YGaAlN3 (space group P21), (100) surface, 5.1 Å film by HSE06@PBE → calculated minimum direct band gap 2.538 eV
ZnSiN2 (space group P3m1), (11-20) surface, 9.1 Å film by HSE06@PBE → calculated minimum direct band gap 2.542 eV
lithium indium telluride (LiInTe2) (space group P3m1), (11-20) facet, 11.3 Å thick layer by r2SCAN meta-GGA → calculated minimum direct band gap 1.325 eV; vs experimental value: bulk LiInTe2 (chalcopyrite, I-42d): band gap = 1.46 eV
BiSbSeTe2 (space group P2/m), atomically thin sheet, number of layers: 1 by HSE03 → calculated minimum direct band gap 1.264 eV
(010)-oriented calcium carbide-II surface, 6.1 Å thick layer by r2SCAN meta-GGA → calculated minimum direct band gap 2.192 eV
M'-yttrium tantalate by HSE06@PBE → calculated minimum direct band gap 6.371 eV; vs experimental value: YTaO4 (C2/c): optical gap = 5.0 eV (single crystal, absorption edge from Tauc plots of polarized transmittance)
rucklidgeite (PbBi2Te4) (space group R-3m), atomically thin sheet, number of layers: 1 by GGA-PBE → calculated minimum direct band gap 1.178 eV
(110)-oriented zinc-blende indium phosphide surface (space group F-43m), 10.5 Å thick layer by HSEsol → calculated minimum direct band gap 1.725 eV; vs experimental value: bulk InP (zincblende, F-43m): band gap = 1.34 eV (300 K, direct)
(001)-oriented rutile hafnium oxide surface, 6.4 Å thick layer by GGA-PBEsol → calculated minimum direct band gap 4.289 eV; vs experimental value: bulk HfO2 (phase not stated): smallest direct gap = 5.9 eV
tetragonal TlInSe2 (space group I4/mcm), (101) surface, 10.4 Å film by HSE06@PBE → calculated minimum direct band gap 1.881 eV; vs experimental value: TlInSe2 (TlSe type, I4/mcm): smallest direct gap = 1.36 eV (single crystal, forbidden direct transition, extrapolated to zero pressure, optical absorption)
PbFBr (space group P4/nmm), (100) surface, 10.4 Å film by HSE06@PBE → calculated minimum direct band gap 3.805 eV
copper(I) iodide (CuI) (space group P4/nmm) by DFT-LDA → calculated minimum direct band gap 1.381 eV; vs experimental value: CuI (F-43m): band gap = 2.95 eV (298 K)